SnSiO₄ (Cmmm, orthorhombic), (001) plane strained biaxially by -3% by GW (G0W0@PBE) => calculated direct gap Eg,dir 4.742 eV
BaPI (Cc, monoclinic), (100) plane strained biaxially by +2.4% by r2SCAN+D3(BJ) => calculated direct gap Eg,dir 0.468 eV
Sn₂Si₃ (Cm, monoclinic) by DFT-LDA => calculated direct gap Eg,dir 0.292 eV
cubic zirconium oxysulfide by HSE06@PBE => calculated direct gap Eg,dir 4.481 eV
wurtzite silicon carbide, initialized in the wurtzite phase by GGA-PBEsol => calculated direct gap Eg,dir 3.858 eV; vs measured: SiC (cubic, F-43m): smallest direct gap = 6.0 eV (300 K)
Zn4SSe2Te (P3m1), +2.4% biaxial strain in the (0001) plane, other dimensions held by PBEsol+D3(BJ) => calculated direct gap Eg,dir 0.422 eV
SnSb2S2Te2 (R3m) by HSE (remark: doubtful: the step to a band edge, which was taken from another method's bands, may not hold here) => calculated direct gap Eg,dir 0.302 eV
Al₂GaYN₄ (P2/m, monoclinic) by r²SCAN => calculated direct gap Eg,dir 1.905 eV
SnSi₃ (P-4m2, tetragonal) by GW (G0W0@PBE) => calculated direct gap Eg,dir 0.911 eV
antimony selenide (Pnma, orthorhombic), uniaxial strain ∥ [010]: +1.5%, transverse dimensions constant by DFT-LDA => calculated direct gap Eg,dir 0.710 eV; vs measured: unstrained Sb2Se3 (orthorhombic, Pnma): smallest direct gap = 1.17 eV (298 K)
WZ indium phosphide by GW (G0W0@PBE) => calculated direct gap Eg,dir 1.150 eV; vs measured: InP (wurtzite, P63mc): band gap = 1.49 eV (nanostructure, 10 K, transient Rayleigh scattering)
AlInP₂ (P-4m2, tetragonal) by GGA-PBE => calculated direct gap Eg,dir 1.752 eV; vs measured: Al0.5In0.5P (alloy, F-43m): smallest direct gap = 2.69 eV (film, 5 K)
SnTiPb₂O₆ (Pmm2, orthorhombic), (010) plane strained biaxially by +1.5% by r2SCAN0 => calculated direct gap Eg,dir 4.044 eV
ZrSi₂O₆ (C2, monoclinic), -2% strain applied along the [100] axis by RPBE => calculated direct gap Eg,dir 5.479 eV
rhombohedral AlBiO₃, (0001) plane strained biaxially by +2% by PBE0@PBE => calculated direct gap Eg,dir 5.039 eV
ScInCu₂O₄ (P2/m, monoclinic) by PBE0 => calculated direct gap Eg,dir 3.593 eV
beta-silicon nitride, P63/m symmetry prior to optimization by GGA-PBE => calculated direct gap Eg,dir 4.516 eV; vs measured: Si3N4 (c (cubic), Fd-3m): band gap = 4.8 eV
Al₂GaSbAs₂ (I-4m2, tetragonal), P = 2 GPa by HSE06@PBE => calculated direct gap Eg,dir 1.671 eV
AgLiS₂ (Pnnm, orthorhombic) by PBE0 => calculated direct gap Eg,dir 2.239 eV
fluoroperovskite cesium calcium fluoride, shear strain of +2.25% between the [110] and [001] directions by PBE0@PBE => calculated direct gap Eg,dir 10.14 eV
Ga₄PAsSb₂ (Cm, monoclinic), (001) plane strained biaxially by +0.8% by GGA-PBEsol (remark: doubtful: the gap is so narrow that the bands may be crossed or inverted) => calculated direct gap Eg,dir 0.124 eV
Ga4P3As (R3m) by GGA-PBEsol => calculated direct gap Eg,dir 1.213 eV
tin(II) iodide, 2D form, at the lattice parameters of PbI₂ by HSE => calculated direct gap Eg,dir 3.048 eV
LuCsF₄ (R-3m, rhombohedral) by GGA-PBE => calculated direct gap Eg,dir 6.376 eV
SbNbO₄ (Cmmm, orthorhombic) by GGA-PBEsol => calculated direct gap Eg,dir 0.251 eV; vs measured: SbNbO4 (Pna21): band gap = 3.1 eV (powder)
GeZrO₄ (P-4m2, tetragonal), at the lattice parameters of HfZrO₄ by DFT-LDA (remark: doubtful: the gap is so narrow that the bands may be crossed or inverted) => calculated direct gap Eg,dir 0.153 eV
GaAl₅P₆ (P31m, trigonal), (0001) plane strained biaxially by +0.8% by GGA-PBE => calculated direct gap Eg,dir 1.993 eV
HgPb₅S₆ (P-6m2, hexagonal) by RPBE => calculated direct gap Eg,dir 1.471 eV
Sn₃ZrS₈ (R-3m, rhombohedral), -0.8% strain applied along the [0001] axis by HSE03 => calculated direct gap Eg,dir 1.416 eV
GeSi₄ (R-3m, rhombohedral), shear strain of +1.8% between the [11-20] and [1-100] directions by GGA-PBE => calculated direct gap Eg,dir 1.223 eV
WMoO₆ (P4mm, tetragonal), -3.6% strain applied along the [110] axis by GW (G0W0@PBE) (remark: doubtful: the cells may differ in a second way, such as a distortion that only some of them made, so their differences needn't come from the stated change) => calculated direct gap Eg,dir 1.169 eV
SiSSe (P1, triclinic), at the lattice parameters of GeSSe by HSE06@PBE => calculated direct gap Eg,dir 3.691 eV